First-principles data

- PuMnRa2O6 [Fmmm, #69]: r²SCAN+U calculated Eg 0.9 eV
- MoNb3S6 [P6322, #182]: r2SCAN meta-GGA calculated Eg 0.0 eV
- PaAcK2Te4 [P2/m, #10]: r²SCAN+rVV10 calculated Eg 0.0 eV
- Eu3ZrP4O16 [Cm, #8]: HSE06 hybrid DFT calculated Eg 0.1 eV
- Se [C2/m, #12]: HSE06 hybrid DFT calculated Eg 0.8 eV; vs experiment: Se (P3121): band gap 1.8 eV (0 K)
- CrTaO4 [I41md]: HSE06 hybrid DFT calculated Eg 4.0 eV; vs experiment: CrTaO4 (alloy, P42/mnm): band gap 2.82 eV (UV-vis diffuse reflectance)
- RuP3O9 [P-1, #2]: HSE06 hybrid DFT calculated Eg 2.6 eV
- SnGaCu [R-3m, #166]: HSE06 hybrid DFT calculated Eg 0.0 eV